Computed values

At the Boltzmann equation in PET-OMat, on a structure that the potential relaxed and DFT didn't level, Ac6NpO12 (actinium neptunium oxide) (R-3) (temperature: 300, grain: 50) (remark: without scattering by spins) shows a mean phonon thermal conductivity κph at 300 K from the Peierls-Boltzmann equation with a learned interatomic potential of 3.34 W/m-K, a highest principal lattice thermal conductivity at 300 K from the Peierls–Boltzmann equation with a machine-learned force field of 3.73 W/m-K, a LTC in the most thermally resistive direction at 300 K from the phonon Boltzmann equation with MLIP force constants of 3.15 W/m-K, a highest-to-lowest directional ratio of lattice thermal conductivity κl at 300 K obtained by solving the BTE with a machine learning potential (MLP) of 1.18, an orientation-averaged phonon thermal conductivity at 300 K excluding phonon-isotope scattering (BTE with MLIP force constants) of 3.34 W/m-K and a phonon thermal conductivity along a at 300 K from the BTE with MLIP force constants of 3.15 W/m-K.

According to Boltzmann equation in PET-MAD, on a structure that the potential relaxed and DFT didn't, scheelite-type lead molybdate (temperature: 300) has a mean phonon thermal conductivity κph at 300 K from the Peierls-Boltzmann equation with a learned interatomic potential of 1.28 W/m-K, a highest principal lattice thermal conductivity at 300 K from the Peierls–Boltzmann equation with a machine-learned force field of 1.34 W/m-K, a LTC in the most thermally resistive direction at 300 K from the phonon Boltzmann equation with MLIP force constants of 1.17 W/m-K, a highest-to-lowest directional ratio of lattice thermal conductivity κl at 300 K obtained by solving the BTE with a machine learning potential (MLP) of 1.15, an orientation-averaged phonon thermal conductivity at 300 K excluding phonon-isotope scattering (BTE with MLIP force constants) of 1.29 W/m-K and an average phonon broadening relative to mode frequency at 300 K from the BTE with a machine-learning force field of 5.18 %. In the lab, it shows a thermal conductivity of 1.5 W/(m K) (scheelite, single crystal, 298 K).

At the Boltzmann equation in PET-OMat, on a structure that the potential relaxed and DFT didn't level, EuGd2Te4 (europium gadolinium telluride) (Pnma) (temperature: 300) (remark: without scattering by spins) shows a mean phonon thermal conductivity κph at 300 K from the Peierls-Boltzmann equation with a learned interatomic potential of 0.59 W/m-K, a highest principal lattice thermal conductivity at 300 K from the Peierls–Boltzmann equation with a machine-learned force field of 0.91 W/m-K, a LTC in the most thermally resistive direction at 300 K from the phonon Boltzmann equation with MLIP force constants of 0.32 W/m-K, a highest-to-lowest directional ratio of lattice thermal conductivity κl at 300 K obtained by solving the BTE with a machine learning potential (MLP) of 2.84, an orientation-averaged phonon thermal conductivity at 300 K excluding phonon-isotope scattering (BTE with MLIP force constants) of 0.59 W/m-K and a phonon thermal conductivity along a at 300 K from the BTE with MLIP force constants of 0.32 W/m-K.

According to Boltzmann equation in PET-MAD, on a structure that the potential relaxed and DFT didn't, Ga2 Ge1 Se1 (I-42d) (temperature: 300, grain: 20) has a mean phonon thermal conductivity κph at 300 K from the Peierls-Boltzmann equation with a learned interatomic potential of 8.89 W/m-K, a highest principal lattice thermal conductivity at 300 K from the Peierls–Boltzmann equation with a machine-learned force field of 8.91 W/m-K, a LTC in the most thermally resistive direction at 300 K from the phonon Boltzmann equation with MLIP force constants of 8.88 W/m-K, a highest-to-lowest directional ratio of lattice thermal conductivity κl at 300 K obtained by solving the BTE with a machine learning potential (MLP) of 1.00, an orientation-averaged phonon thermal conductivity at 300 K excluding phonon-isotope scattering (BTE with MLIP force constants) of 9.08 W/m-K and an average phonon broadening relative to mode frequency at 300 K from the BTE with a machine-learning force field of 1.39 %.

At the Boltzmann equation in PET-MAD, on a structure that the potential relaxed and DFT didn't level, NaLuO2 (sodium lutetium oxide) (I41/amd) (temperature: 300) shows a mean phonon thermal conductivity κph at 300 K from the Peierls-Boltzmann equation with a learned interatomic potential of 7.89 W/m-K, a highest principal lattice thermal conductivity at 300 K from the Peierls–Boltzmann equation with a machine-learned force field of 8.29 W/m-K, a LTC in the most thermally resistive direction at 300 K from the phonon Boltzmann equation with MLIP force constants of 7.10 W/m-K, a highest-to-lowest directional ratio of lattice thermal conductivity κl at 300 K obtained by solving the BTE with a machine learning potential (MLP) of 1.17, an orientation-averaged phonon thermal conductivity at 300 K excluding phonon-isotope scattering (BTE with MLIP force constants) of 7.90 W/m-K and an average phonon broadening relative to mode frequency at 300 K from the BTE with a machine-learning force field of 3.15 %.

According to Boltzmann equation in PET-MAD, on a structure that the potential relaxed and DFT didn't, Al2 Mg1 N4 Si1 (Pmn21) (temperature: 300) has a mean phonon thermal conductivity κph at 300 K from the Peierls-Boltzmann equation with a learned interatomic potential of 95.19 W/m-K, a highest principal lattice thermal conductivity at 300 K from the Peierls–Boltzmann equation with a machine-learned force field of 98.44 W/m-K, a LTC in the most thermally resistive direction at 300 K from the phonon Boltzmann equation with MLIP force constants of 93.41 W/m-K, a highest-to-lowest directional ratio of lattice thermal conductivity κl at 300 K obtained by solving the BTE with a machine learning potential (MLP) of 1.05, an orientation-averaged phonon thermal conductivity at 300 K excluding phonon-isotope scattering (BTE with MLIP force constants) of 99.18 W/m-K and an average phonon broadening relative to mode frequency at 300 K from the BTE with a machine-learning force field of 0.30 %.

At the Boltzmann equation in PET-OMat, on a structure that the potential relaxed and DFT didn't level, strontium stannate (Pnma) (temperature: 300) shows a mean phonon thermal conductivity κph at 300 K from the Peierls-Boltzmann equation with a learned interatomic potential of 4.01 W/m-K, a highest principal lattice thermal conductivity at 300 K from the Peierls–Boltzmann equation with a machine-learned force field of 4.46 W/m-K, a LTC in the most thermally resistive direction at 300 K from the phonon Boltzmann equation with MLIP force constants of 3.78 W/m-K, a highest-to-lowest directional ratio of lattice thermal conductivity κl at 300 K obtained by solving the BTE with a machine learning potential (MLP) of 1.18, an orientation-averaged phonon thermal conductivity at 300 K excluding phonon-isotope scattering (BTE with MLIP force constants) of 4.03 W/m-K and an average phonon broadening relative to mode frequency at 300 K from the BTE with a machine-learning force field of 2.99 %.

At the Boltzmann equation in PET-MAD, on a structure that the potential relaxed and DFT didn't level, ZnTe (F-43m) (temperature: 300) shows a mean phonon thermal conductivity κph at 300 K from the Peierls-Boltzmann equation with a learned interatomic potential of 28.28 W/m-K, a highest principal lattice thermal conductivity at 300 K from the Peierls–Boltzmann equation with a machine-learned force field of 28.28 W/m-K, a LTC in the most thermally resistive direction at 300 K from the phonon Boltzmann equation with MLIP force constants of 28.28 W/m-K, a highest-to-lowest directional ratio of lattice thermal conductivity κl at 300 K obtained by solving the BTE with a machine learning potential (MLP) of 1.00, an orientation-averaged phonon thermal conductivity at 300 K excluding phonon-isotope scattering (BTE with MLIP force constants) of 29.64 W/m-K and an average phonon broadening relative to mode frequency at 300 K from the BTE with a machine-learning force field of 0.95 %. Experimentally, it has a thermal conductivity of 18 W/(m K) (300 K).

At the Boltzmann equation in PET-OMAD, on a structure that the potential relaxed and DFT didn't level, AlSiTe3 (P-31m) (temperature: 300) shows a mean phonon thermal conductivity κph at 300 K from the Peierls-Boltzmann equation with a learned interatomic potential of 3.74 W/m-K, a highest principal lattice thermal conductivity at 300 K from the Peierls–Boltzmann equation with a machine-learned force field of 5.30 W/m-K, a LTC in the most thermally resistive direction at 300 K from the phonon Boltzmann equation with MLIP force constants of 0.618 W/m-K, a highest-to-lowest directional ratio of lattice thermal conductivity κl at 300 K obtained by solving the BTE with a machine learning potential (MLP) of 8.59, an orientation-averaged phonon thermal conductivity at 300 K excluding phonon-isotope scattering (BTE with MLIP force constants) of 3.84 W/m-K and an average phonon broadening relative to mode frequency at 300 K from the BTE with a machine-learning force field of 1.99 %.

At the Boltzmann equation in PET-OMat, on a structure that the potential relaxed and DFT didn't level, SrMg2Sb2 (strontium magnesium antimonide) (P-3m1) (temperature: 300) shows a mean phonon thermal conductivity κph at 300 K from the Peierls-Boltzmann equation with a learned interatomic potential of 5.35 W/m-K, a highest principal lattice thermal conductivity at 300 K from the Peierls–Boltzmann equation with a machine-learned force field of 5.38 W/m-K, a LTC in the most thermally resistive direction at 300 K from the phonon Boltzmann equation with MLIP force constants of 5.29 W/m-K, a highest-to-lowest directional ratio of lattice thermal conductivity κl at 300 K obtained by solving the BTE with a machine learning potential (MLP) of 1.02, an orientation-averaged phonon thermal conductivity at 300 K excluding phonon-isotope scattering (BTE with MLIP force constants) of 5.42 W/m-K and an average phonon broadening relative to mode frequency at 300 K from the BTE with a machine-learning force field of 1.22 %.

According to Boltzmann equation in PET-MAD, on a structure that the potential relaxed and DFT didn't, CaY2Te4 (P2/m) (temperature: 300) has a mean phonon thermal conductivity κph at 300 K from the Peierls-Boltzmann equation with a learned interatomic potential of 2.70 W/m-K, a highest principal lattice thermal conductivity at 300 K from the Peierls–Boltzmann equation with a machine-learned force field of 3.51 W/m-K, a LTC in the most thermally resistive direction at 300 K from the phonon Boltzmann equation with MLIP force constants of 1.67 W/m-K, a highest-to-lowest directional ratio of lattice thermal conductivity κl at 300 K obtained by solving the BTE with a machine learning potential (MLP) of 2.10, an orientation-averaged phonon thermal conductivity at 300 K excluding phonon-isotope scattering (BTE with MLIP force constants) of 2.74 W/m-K and an average phonon broadening relative to mode frequency at 300 K from the BTE with a machine-learning force field of 1.53 %.

According to Boltzmann equation in PET-MAD, on a structure that the potential relaxed and DFT didn't, MgHg4Te5 (I-4m2) (temperature: 300) (remark: without scattering by electrons) has a mean phonon thermal conductivity κph at 300 K from the Peierls-Boltzmann equation with a learned interatomic potential of 1.07 W/m-K, a highest principal lattice thermal conductivity at 300 K from the Peierls–Boltzmann equation with a machine-learned force field of 1.09 W/m-K, a LTC in the most thermally resistive direction at 300 K from the phonon Boltzmann equation with MLIP force constants of 1.02 W/m-K, a highest-to-lowest directional ratio of lattice thermal conductivity κl at 300 K obtained by solving the BTE with a machine learning potential (MLP) of 1.07, an orientation-averaged phonon thermal conductivity at 300 K excluding phonon-isotope scattering (BTE with MLIP force constants) of 1.07 W/m-K and a phonon thermal conductivity along a at 300 K from the BTE with MLIP force constants of 1.09 W/m-K.